DFT results

W3VMn8 (P3m1), biaxial ε∥ = -1.2%, (0001) plane | TASK | density of states within about 0.4 eV of the Fermi level 1.231 states/eV per atom
Nb4InAlC2 (P-6m2), using the V4InAlC2 cell parameters | LDA | density of states within about 0.2 eV of the Fermi level 0.347 states/eV per atom
Ti4CoCu3 (Pmm2) | PET-OMat-S (machine-learned potential) | volume 14.2 Å³/atom
Ga7N5P2 (I-4m2) | mBEEF | density of states within about 0.4 eV of the Fermi level 0.063 states/eV per atom
Pt4Te3Se5 (Pm) | r2SCAN | calculated band gap 0.00 eV
BaSrTe2 (P4/mmm) | SCAN | volume 41.0 Å³/atom
ZnLuAlTe4 (I-4) | DSH | calculated smallest direct gap 2.887 eV
IrCo3CuAl3 (P4mm) | r2SCAN | calculated band gap 0.00 eV
CoIn (C2/m) | PBEsol | net moment 0.48 μB/atom
Mg7S5Se2 (R-3m), -1.6% biaxial strain in the (0001) plane | TASK | calculated band gap 3.96 eV
B4P3As (P3m1), +3.6% [11-20]/[1-100] shear strain | evGW0@r2SCAN | calculated smallest direct gap 2.968 eV
Au2HgGeS4 (Pmn21) | CAM-B3LYP | calculated band gap 4.35 eV
Ag2FeSnS4 (Fmm2), +2% biaxial strain in the (001) plane, other dimensions held | PBEsol | net moment 0.00 μB/atom
Li2PbF6 (P-31m) | r2SCAN0 | calculated band gap 6.40 eV
As4S3Te3, two-dimensional (2D) nanosheet, -1.5% in-plane biaxial strain | HSE06@PBE | calculated smallest direct gap 1.582 eV
Ag2Li2TiS4 (I-42m), -1% axial strain in the [001] direction | HSE06 | lattice constant a 5.937 Å | lattice constant c 10.84 Å | density 3.528 g/cm³ | mean distance to the nearest neighbour 2.371 Å | shortest distance from Ti to its first shell of neighbours 2.255 Å | longest distance from Ti to its first shell of neighbours 2.255 Å
hexagonal La2O3, biaxial ε∥ = +2%, (11-20) plane | PBEsol (remark: without LO-TO splitting) | top optical phonon 431 cm-1; vs measured: unstrained La2O3 (P-3m1): highest zone-centre phonon = 408 cm⁻¹ (single crystal, Raman spectroscopy)
1T-SiTe2, -3% axial strain in the [11-20] direction | r2SCAN+D3(BJ) | calculated band gap 0.00 eV
LuVO3 perovskite, under 10 GPa | r2SCAN | longest distance from Lu to its first shell of neighbours 2.596 Å | change in volume -4.404 %
Ga7AlP4As4 (R3m) | PBEsol | calculated band gap 1.02 eV
KTlO (C2/m), under uniaxial strain of +1.6% in the [100] direction, other dimensions fixed | evGW@r2SCAN | calculated band gap 2.53 eV
ZnSe | Stillinger-Weber (force field) | longitudinal speed of sound in a polycrystal 4.324 km/s | transverse speed of sound in a polycrystal 2.261 km/s | elastic Debye temperature 265.7 K; vs measured: longitudinal speed of sound = 4.27 km/s (298 K), transverse speed of sound = 2.46 km/s, Debye temperature = 273 K
Ga3Al2P4As (R3m), biaxial ε∥ = +1.5%, (0001) plane | PBE0 | calculated band gap 2.72 eV
NaSrSb (P6_3/mmc) | TPSSh | calculated smallest direct gap 0.332 eV